Simulation summary

- SrYMg4Pd2 in Amm2: DFT (PBEsol) mean atomic volume 22.8 Å³/atom
- InAl7As7P in Cm, biaxial ε∥ = +3%, (100) plane: GFN1-xTB (tight binding) mean atomic volume 22.9 Å³/atom
- LaY4 in I4/m: MS-PBEl mean atomic volume 34.3 Å³/atom
- B2 LiCl: DFT (PBEsol) mean atomic volume 16.8 Å³/atom; vs measured: LiCl (Fm-3m): volume 17.00 Å³/atom (diffraction)
- CdHg3MgSe5 in C222: HSE06 hybrid DFT mean atomic volume 28.7 Å³/atom
- C5H5NO3 in P-1: rVV10 mean atomic volume 9.3 Å³/atom; vs measured: volume 10.03 Å³/atom (293 K, diffraction)
- MnN2Se2 in P-3m1, biaxial ε∥ = +1.5%, (0001) plane: r²SCAN+rVV10 mean atomic volume 21.9 Å³/atom
- FeZn2InN in P4/mmm: AM05 (remark: not the ground state) mean atomic volume 13.7 Å³/atom
- FePd6Ni in P4/mmm: DFT (PBEsol) mean atomic volume 13.8 Å³/atom
- C2N2Te2 in P2_12_12_1, pressurized to 4 GPa: HSE06+D3 mean atomic volume 20.0 Å³/atom
- omega-Ti, -0.5% axial strain in the [0001] direction: rMS-RPBEl mean atomic volume 17.1 Å³/atom; vs measured: unstrained Ti (P63/mmc): volume 17.64 Å³/atom (diffraction)
- Zn4C in Pm-3m: DFT (PBEsol) mean atomic volume 13.9 Å³/atom
- Mg3InTe4 in Cmmm: PET-OMat-S (machine-learned potential) mean atomic volume 27.9 Å³/atom
- Föppl-structure LiO, biaxial ε∥ = -3%, (10-10) plane: DFT (PBEsol) mean atomic volume 7.6 Å³/atom; vs measured: unstrained LiO (P63/mmc): volume 8.47 Å³/atom (diffraction)
- Y2PdSi in P2_1/m: MACE-MPA-0 (machine-learned potential) mean atomic volume 22.6 Å³/atom
- WMoIr2Ni4 in Amm2: PET-OMat-S (machine-learned potential) mean atomic volume 13.0 Å³/atom
- ZrAs2O6F2 in P-3m1, -1.2% axial strain in the [0001] direction: r²SCAN+D3(BJ) (remark: doubtful: it relaxed to a cell whose proportions differ from the given one's by over 8%) mean atomic volume 14.4 Å³/atom
- KYIn2Cl6 in R3, R3-type order, 60% pairs of dissimilar atoms: HSE06 hybrid DFT mean atomic volume 34.5 Å³/atom
- CrFe2AuN in P4/mmm: mBEEF (remark: doubtful) mean atomic volume 12.1 Å³/atom
- ScPb2TaO6 in P4/mmm, pressurized to 4 GPa: r2SCAN meta-GGA mean atomic volume 13.2 Å³/atom
- C15 HfMo2: r²SCAN-L mean atomic volume 18.0 Å³/atom; vs measured: volume 17.93 Å³/atom (diffraction)
- Ba3LaAg4 in R-3m: PET-OMAD-S (machine-learned potential) mean atomic volume 30.6 Å³/atom
- NiCu5 in Cmmm, at 2.5 GPa: vdW-DF2 mean atomic volume 12.6 Å³/atom
- NbZrSTe3 in P3m1: rev-vdW-DF2 mean atomic volume 27.0 Å³/atom